Calculated properties

crystal  space group  case  theory  result  experiment
rock-salt cesium chloride  Fm3̄m  -  r2SCAN  shear modulus (Hill average) 6.23 GPa; Young's modulus (Hill average) 16.40 GPa; elastic constant C11 34.79 GPa; elastic constant C12 4.81 GPa; elastic constant C44 3.14 GPa  CsCl (Pm-3m): shear modulus = 10.1 GPa, Young's modulus = 25 GPa
Li3Ag  Pm-3m  -  PET-OMAD-S (machine-learned potential)  shear modulus (Hill average) 10.80 GPa; Young's modulus (Hill average) 28.31 GPa; highest zone-centre vibration of the computed cell 394.2 cm⁻¹; Poisson's ratio (Hill average) 0.311; longitudinal speed of sound in a polycrystal 3.469 km/s; transverse speed of sound in a polycrystal 1.819 km/s  -
cubic Ca₃NSb  Pm3̄m  -0.8% axial strain in the [001] direction  PBEsol  shear modulus (Hill average) 54.12 GPa; Young's modulus (Hill average) 126.6 GPa; energy relative to the unstrained cell 0.581 meV/atom; uniaxial stress, positive in tension -1.048 GPa; Poisson's ratio (Hill average) 0.170  -
cubic platinum  Fm3̄m  -  PET-OMAD-S (machine-learned potential)  shear modulus (Hill average) 39.66 GPa; Young's modulus (Hill average) 113.3 GPa; elastic constant C11 296.9 GPa; elastic constant C12 246.9 GPa; elastic constant C44 54.09 GPa; Poisson's ratio (Hill average) 0.428  shear modulus = 64 GPa (approximate, depends on sample preparation), Young's modulus = 167 GPa (293 K), C11 = 347 GPa (fcc), C12 = 251 GPa (fcc), C44 = 76.5 GPa (fcc), Poisson's ratio = 0.39 (298 K)